Calculated properties

B2Cl3I3 (Pm), P = 4.5 GPa / PET-OMat-S+D3(BJ) (machine-learned potential) / mean atomic volume 25.0 Å^3/atom
AuCuAg (P3m1) / r2SCAN-L / mean atomic volume 16.1 Å^3/atom
Sc4Al3GaO12 (P-1) / DFT (r2SCAN) / mean atomic volume 9.5 Å^3/atom
Ta2GaC MAX phase (P63/mmc), +1.2% uniaxial strain along [1-100] / DFT (PBEsol) / mean atomic volume 14.0 Å^3/atom
dimagnesium silicide (Fm-3m), +3% isotropic strain within the (110) plane / B3LYP / mean atomic volume 22.5 Å^3/atom; vs experiment: unstrained Mg2Si (Fm-3m): volume = 21.22 Å³/atom (diffraction)
MgCaS2 (P4/mmm), +3.6% isotropic strain within the (001) plane / DFT-LDA / mean atomic volume 20.6 Å^3/atom
Sc2YLi3S3Te3 (P31m), -0.8% isotropic strain within the (10-10) plane / hybrid DFT (HSE06) / mean atomic volume 24.4 Å^3/atom
BiLi2NaBr6 (R-3), +1.5% isotropic strain within the (0001) plane / PBEsol+D3 / mean atomic volume 27.4 Å^3/atom
Ag3Co2Ti3 (P-62m) / r2SCAN+rVV10 / mean atomic volume 14.8 Å^3/atom
D019 GaFe3, -0.8% isotropic strain within the (10-10) plane / MS-B86bl / mean atomic volume 11.9 Å^3/atom; vs experiment: unstrained GaFe3 (Pm-3m): volume = 12.45 Å³/atom (diffraction)
HgMnSe2 (R-3m) / hybrid DFT (HSE06) / mean atomic volume 25.6 Å^3/atom
VW3CN (Imm2), +3% isotropic strain within the (010) plane / HSE12s / mean atomic volume 12.1 Å^3/atom
InScHf (P4/nmm) / hybrid DFT (HSE06) / mean atomic volume 23.8 Å^3/atom
Sc3As2S (Immm), P = 10 GPa / DFT-LDA / mean atomic volume 17.0 Å^3/atom
TiCu3 (Pmmn), -2% uniaxial strain along [010] / PET-OMAD-S (machine-learned potential) / mean atomic volume 12.3 Å^3/atom
BaBi2ZrO6 (R-3) / PET-OMat-S (machine-learned potential) / mean atomic volume 18.1 Å^3/atom